First-principles data

W2Si3O12 (Cccm) was studied in PBEsol, where its net spin moment equals 0.00 μB/atom.
Mn₃GaO₆ (Ia3̄) was studied in HSE06, where its calculated band-gap energy equals 2.88 eV.
Within r2SCAN, GdCuO₃ (Pbcm) is found to have a net spin moment of 0.00 μB/atom.
LiLaInNbN₄ (I4̄) was studied in r2SCAN, where its atomic volume equals 14.6 Å³/atom.
FeRhO₃ (R3c) was studied in r2SCAN+U, where its elastic shear modulus equals 83 GPa and its elastic modulus (E) equals 223 GPa.
perovskite LaNiO₃ (R3̄c) was studied in r2SCAN, from the optical spectrum, where its intraband plasma energy ħω_p equals 3.02 eV.
Ag₃PSe₄ (C2) (temperature: 600, doping: 21) was studied in scattering in proportion to the density of states in r2SCAN with spin-orbit coupling, where its Seebeck coefficient at 600 K and an electron concentration of 10²¹ cm⁻³ with a scattering rate proportional to the density of states equals 64 μV/K and its thermopower at 600 K for hole doping of 10²¹ cm⁻³ in the DOS scattering model equals 106 μV/K.
LiB₂C₂ (P3̄m1) was studied in isotropic Eliashberg theory in r2SCAN, where its Tc (isotropic Migdal–Eliashberg) equals 45.3 K.
K2SiN2 (Ibam) (temperature: 300) was studied in r2SCAN, where its c-axis lattice thermal conductivity at 300 K from the Boltzmann transport equation with r2SCAN equals 18.02 W/m-K.
Within Meep, on r2SCAN with the gap of HSE06, Pb₄HfTi₃O₁₂ (I4mm) is found to have an efficiency η of a metalens zone (λ = 532 nm) of 51 %.
Within G0W0 from r2SCAN, with spin-orbit coupling where it matters, averaged at 300 K, over all directions, ZnGaSbTe (R3m) is found to have a ⟨mh*⟩ (G₀W₀) of 0.28 m0.
Within r2SCAN, ZnAl₂SiN₄ (Pmn2₁) (temperature: 300, grain: 20) is found to have a r2SCAN-BTE phonon thermal conductivity at 300 K, maximised over all directions of 70.90 W/m-K, an average LTC at 300 K excluding isotope scattering, from r2SCAN Boltzmann transport calculations of 68.07 W/m-K, a fractional four-phonon contribution to the inverse lifetime of heat-carrying phonons at 300 K from Boltzmann transport theory at the r2SCAN level of 2.5 %, a Λ50 at 300 K (phonon BTE, r2SCAN) of 572.2 nm, an aa component of the lattice thermal conductivity tensor at 300 K (BTE with r2SCAN force constants) of 67.08 W/m-K and a component of the lattice thermal conductivity tensor along b at 300 K (DFT-r2SCAN, BTE) of 59.00 W/m-K.
Within r2SCAN+rVV10, Cd₄ZnTe₅ (R3m) is found to have a density of 5.75 g/cm³, an energy above the convex hull of competing phases of 14 meV/atom and a cohesive energy of 2.46 eV/atom.
CuAlGeSiAs₄ (110) (I4̄) was studied in r2SCAN (remark: may be polar), where its surface formation energy equals 0.80 J m⁻².
Within r2SCAN, Mg₃TeO₆ (R3̄) (temperature: 300) is found to have a c-axis lattice thermal conductivity at 300 K from the Boltzmann transport equation with r2SCAN of 8.40 W/m-K and a relative increase in r²SCAN κ_lat at T = 300 K on removing phonon-isotope scattering of 1.2 %.
Tc2Os7C (P-6m2) was studied in r2SCAN, where its net spin moment equals 0.00 μB/atom.
SrClF3 (P-6m2) was studied in PBE0, of the electrons alone, at long wavelengths, where its birefringence equals 0.228 and its real part of the refractive index equals 1.482.
CuTe₂ (132) (Imm2) was studied in PBEsol, where its surface formation energy equals 0.16 J m⁻².
Ti₃Nb₂C₃N₂ (011̄2) (R3m) was studied in r2SCAN, where its surface formation energy equals 2.36 J m⁻².
Within r2SCAN, the (10-14) surface of Li2Ca2Cu3Zn12 (R-3m) is found to have a surface formation energy of 1.18 J m⁻².
Within r2SCAN, WMn3B4 (Amm2) is found to have a density of 8.92 g/cm³, an energy above the convex hull of competing phases of 28 meV/atom, a cohesive energy of 5.73 eV/atom and a DOS(EF) of 0.27 per eV per atom.
monoclinic Y₂WO₆ was studied in r2SCAN, at 300 K with vibrations, where its mean atomic volume at T = 300 K (r²SCAN, lattice vibrations included) equals 12.56 Å³/atom. Measurements on Y2WO6 (P212121) find a volume of 12.98 Å³/atom (diffraction).
MgZnAsI (R3̄m) was studied in r2SCAN, where its atomic volume equals 25.2 Å³/atom.
Within Boltzmann equation in PET-MAD, on a structure that the potential relaxed and DFT didn't, Ba3Ru2O9 (R-3c) (temperature: 300) is found to have a MLIP-BTE fraction of phonon thermal conductivity arising from intermode tunneling at 300 K of 10.11 %, a relative weight of the four-phonon channel in the scattering of phonons that carry heat, from MLIP-based Boltzmann transport at 300 K of 9.7 %, a Λ at κ_cum/κL = 0.5 (MLP-based phonon BTE, 300 K) of 20.6 nm, a BTE-calculated a-axis lattice thermal conductivity κL at T = 300 K using a machine learning potential (MLP) of 2.41 W/m-K, a b-axis lattice thermal conductivity at 300 K (machine-learned interatomic potential, phonon BTE) of 2.41 W/m-K and a lattice thermal conductivity along [001] at 300 K obtained by solving the BTE with MLIP force constants of 2.00 W/m-K.